At the r²SCAN level, Sc3BeC4 (Immm, No. 71) shows a cell volume per atom of 11.0 A^3/atom.
According to r²SCAN, Li4CuZnO4 (Pmm2, No. 25) has a density of 3.87 g/cc.
At the r²SCAN level, CsLiNpSe2S (Cmcm, No. 63) shows a shear modulus G of 18.7 GPa and a Young's modulus E of 46 GPa.
At the HSE level, Pb2SnF6 (Cm) shows a calculated smallest direct band-gap energy Eg,dir of 4.63 eV.
When Li2TiO3 (C2/c) is measured, the volume is 8.86 Å³/atom (diffraction) and the formation enthalpy is -1670 kJ/mol. According to the learned potential PET-MAD, at its own relaxed structure and not DFT's, Li2TiO3 (Immm, No. 71) has a MLIP-relaxed volume of 8.54 A^3/atom, a formation energy calculated with a machine-learned force field (MLFF) of -2.940 eV/atom and a ΔE above competing phases (ML potential) of 18 meV/atom.
At the r2SCAN+rVV10 level, ZrBr (R-3m, No. 166) shows a formation energy per atom of -1.18 eV/atom.
At the r²SCAN level, Fe2CoIr (P4/mmm, No. 123) shows a maximum on-site magnetic moment of 3.25 μ_B, a μ0M of 2.12 T, a magnitude of the spin polarisation of the Fermi-level density of states of 63 % and a magnetic energy difference ΔE = E_other − EFM (lowest-energy other order) of 15 meV per magnetic atom.
At the r²SCAN level, CoRuAs4 (P2/m) shows a density of 7.90 g/cc, an E_compound − E_competing phases of 21 meV/atom, a cohesive energy per atom of 4.09 eV/atom and a N(EF) of 0.17 per eV per atom.
In experiments on Mg2Si (cubic, Fm-3m), the formation enthalpy is -63.59 kJ/mol. At the GGA-PBE level, Mg2Si (P31m, No. 157) shows a formation energy per atom of 0.00 eV/atom.
At the r2SCAN+rVV10 level, GdTe2O5Cl (I4/mmm, No. 139) shows a maximum on-site magnetic moment of 6.93 μ_B, a μ0M of 0.00 T and a magnetic energy difference ΔE = E_other − EFM (lowest-energy other order) of -1 meV per magnetic atom.
Measurements on OsAs2 (Pnnm) find a density of 11.191 g/cm³ (loellingite). According to GGA-PBE, omeiite (OsAs2) has a density of 10.82 g/cc, an E_compound − E_competing phases of -160 meV/atom and a cohesive energy per atom of 4.99 eV/atom.
At the GGA-PBE level, Ta2VO3 (Imma, No. 74) shows a calculated electronic band gap of 0.00 eV.